Computed values

Calculations on BaPtP6 (C2/m) with PET-OMat-S (machine-learned potential) (remark: without LO-TO splitting) yield a top optical phonon of 454 cm-1. With HSE06+D3(BJ), we obtain for C₇H₈S (#4) (+3.6% isotropic strain within the (010) plane) a calculated smallest direct gap of 4.697 eV and a hole mass (harmonic mean over directions) of 5.737 m_e. Calculations on AlNbNiTa (#216) with PET-OMat-S (machine-learned potential) yield an energy of formation of 0.05 eV/atom. With PBEsol, we obtain for CeCu₂LaSi₂ (#187) (remark: doubtful) a density of states within about 0.4 eV of the Fermi level of 1.844 states/eV per atom. With PET-OMat-S (machine-learned potential), we obtain for Au₂CoNi₂ (#107) a lowest optical phonon at the zone centre (negative if imaginary) of 67.32 cm⁻¹. With r²SCAN, we obtain for stannite-type CdCu₂GeTe₄ a volume of 28.7 Å³/atom. Calculations on NaCaClBr2 (Cmcm) with PET-MAD-S 1.6 (machine-learned potential) yield an energy of formation of -2.30 eV/atom. Calculations on MnPt₂Sc (#123) with SevenNet-0 (machine-learned potential) yield a shear modulus (Hill average) of 25.25 GPa, a Young's modulus (Hill average) of 71.85 GPa, an elastic constant C11 of 186.4 GPa, an elastic constant C12 of 111.9 GPa, an elastic constant C13 of 157.1 GPa and an elastic constant C33 of 238.4 GPa. Calculations on CoNi₃Pt₂ (#47) (4 GPa) with TM yield a density of states within about 0.2 eV of the Fermi level of 1.137 states/eV per atom, a spin polarisation near the Fermi level of -61.90 % and a largest spin moment on one atom of 1.880 μB. Calculations on As₂B₇P₆Sb (#156) with vdW-DF2 yield a density of states within about 0.4 eV of the Fermi level of 0.061 states/eV per atom. Calculations on GaRhV₆ (#200) (-2.25% isotropic strain within the (110) plane) with vdW-DF3-opt1 yield a density of states within about 0.2 eV of the Fermi level of 1.112 states/eV per atom. Calculations on F₂SeTh (#59) (fixed ThSF₂ cell) with SCAN (remark: doubtful) yield a mean electron mass of 2.14 m_e. Calculations on AlNaO₈W₂ (#164) with MACE-MPA-0 (machine-learned potential) yield a bulk modulus of 48 GPa. Calculations on RuTi₂ (#164) with vdW-DF yield a net moment of 0.29 μB/atom. With BEEF-vdW, we obtain for CS₂ (#64) (4 GPa) (remark: without LO-TO splitting) a top optical phonon of 1545 cm-1. As measured, CS2 (Cmce) at ambient pressure has a highest zone-centre phonon of 1530 cm⁻¹ (ATR infrared). With vdW-DF-cx, we obtain for MoS₄Sr (#141) a hole mass (harmonic mean over directions) of 2.066 m_e.